Simulation summary

Within mBJ, wurtzite AlN (P63mc) is found to have a calculated smallest direct gap of 5.210 eV. When AlN (P63mc) is measured, the band gap is 6.2 eV (2H, direct). PbRbI2Br (Pmmm) (under 2 GPa pressure) was studied in DFT (PBEsol), where its orientationally averaged effective hole mass (harmonic average) equals 0.305 m0. Within DFT (PBE), HfVN2 (P-6m2) is found to have a formation energy from the elements of -1.24 eV per atom. ZnNaAs (P4/nmm) was studied in DFT (PBEsol), where its density ρ equals 4.516 g/cm³, its mean nearest-neighbour distance equals 2.730 Å, its cell length a equals 4.123 Å, its lattice constant c equals 7.063 Å and its ⟨d⟩ from the Zn site to its 4 NNs equals 2.570 Å. As measured, it has a = 4.176 Å. Within DFT (PBEsol), SnHf3O8 (Immm) is found to have a static ε_r of 23.8. In experiments on SnHf3O8 (alloy, Pbcn), the static permittivity is 13 (dielectric measurement). Within rev-vdW-DF2, MoO3 (Cmcm) (-1.2% uniaxial strain along [001]) is found to have an atomic volume of 12.7 Å³/atom. Experiment gives unstrained MoO3 (Pnma) a volume of 12.69 Å³/atom (diffraction). Within DFT-LDA, rock salt BeTe is found to have a DOS near E_F (about ±0.2 eV) of 0.297 states/eV per atom and an average Fermi velocity of 6.632 10⁵ m/s. Within GFN1-xTB (tight binding), ZrSi3C4 (R3m) is found to have an atomic volume of 12.6 Å³/atom. Nb was studied in rev-vdW-DF2, where its atomic volume equals 18.0 Å³/atom. As measured, it has a volume of 17.98 Å³/atom (diffraction). PbSb (P6/mmm) was studied in PET-MAD-S 1.6 (machine-learned potential), where its atomic volume equals 30.5 Å³/atom. MoRu4NbC6 (P-6m2) was studied in PET-OMat-S (machine-learned potential), where its formation energy from the elements equals 0.32 eV per atom. ZnCdSSe (P3m1) was studied in Stillinger-Weber (force field) (remark: without LO-TO splitting), where its ω_max(Γ) equals 425 cm-1. Rh3Si2 (P-3m1) (-1% (0001) biaxial strain) was studied in r2SCAN meta-GGA, where its minimum optical phonon frequency ω_min at the Γ point (imaginary modes negative) equals 181.0 cm-1. Within rigid-ion Morse (force field), MgAl2O4 spinel (Fd-3m) (-1.5% biaxial strain in the (001) plane) is found to have an atomic volume of 9.3 Å³/atom. As measured, unstrained MgAl2O4 (Fd-3m) has a volume of 9.42 Å³/atom (diffraction). HfSi3O8 (Fmm2) was studied in GLLB-SC, where its calculated smallest direct gap equals 9.516 eV. Within WC, InScN2 (R-3m) ([0001] axis strained uniaxially by +1.6%) is found to have a calculated smallest direct gap of 2.385 eV. Na2NiF6 (Fm-3m) was studied in r2SCAN meta-GGA, where its conduction-band effective mass equals 1.95 m0. Within DFT (PBEsol), a sheet of AlOCl (lattice parameters set to FeOCl values) is found to have an EA of 2.39 eV. ReMo2TiS8 (Pmm2) was studied in DFT-LDA (remark: doubtful: it includes the strain energy of another functional's geometry), where its formation energy from the elements equals -0.99 eV per atom. Zn3S2Se (P3m1) (under 3 GPa pressure) was studied in DFT (PBE), where its orientationally averaged effective hole mass (harmonic average) equals 0.336 m0. Si2CGe (P3m1) ([0001] axis strained uniaxially by -2.4%) was studied in PET-OMat-S (machine-learned potential) (remark: without LO-TO splitting), where its ω_max(Γ) equals 727 cm-1. Within DFT (PBEsol), InSb (+2% (001) biaxial strain) is found to have an atomic volume of 35.3 Å³/atom. Experiment gives unstrained InSb (F-43m) a volume of 33.85 Å³/atom (diffraction). Within DFT (PBE), Zn3FeC4 (Immm) (under 12 GPa pressure) is found to have a DOS near E_F (about ±0.2 eV) of 0.287 states/eV per atom. InN was studied in DFT (PBE) (remark: without LO-TO splitting), where its ω_max(Γ) equals 538 cm-1. Measurements on InN (F-43m) find a highest zone-centre phonon of 457 cm⁻¹ (film, Raman scattering). β-tin Si (ε = +4.5% along [110], all other strain components zero) was studied in DFT (PBEsol), where its minimum optical phonon frequency ω_min at the Γ point (imaginary modes negative) equals 119.4 cm-1. InBNAs (P-6m2) was studied in DFT-LDA, where its atomic volume equals 17.8 Å³/atom. 3R-MoS2 (R3m) (+0.5% (0001) biaxial strain) was studied in PBE+D3(BJ), where its cell length a equals 3.168 Å, its lattice constant c equals 17.91 Å, its density ρ equals 5.123 g/cm³, its mean nearest-neighbour distance equals 2.402 Å, its minimum distance from S to its nearest neighbors equals 2.402 Å and its longest S bond length in the first coordination shell equals 2.403 Å. When unstrained MoS2 (3R, R3m) is measured, a = 3.165 Å and the density is 5.0098 g/cm³ (single crystal). Within rigid-ion Morse (force field), SnSiO4 (Cmmm) (+1% (010) biaxial strain) is found to have an E(ε) − E(0) of 4.222 meV/atom and a mean biaxial stress (tension positive) of 6.571 GPa. Pb3SnSe2Te2 (Pm) was studied in revPBE (remark: doubtful: it includes the strain energy of another functional's geometry), where its formation energy from the elements equals -0.42 eV per atom. Within r2SCAN meta-GGA, GaInNSb (Pmc21) ([001] axis strained uniaxially by +1%) is found to have a longest Sb bond length in the first coordination shell of 2.866 Å and a mean ε_trans of -0.294 %. Within HSE06 hybrid DFT, NaCl-type TlI is found to have a calculated smallest direct gap of 2.654 eV. Experimentally, TlI (Cmcm) has a band gap of 2.8 eV. A sheet of Sb2Te3 (-1% biaxial strain in its plane) was studied in HSE06@PBE, where its calculated bandgap energy equals 1.08 eV.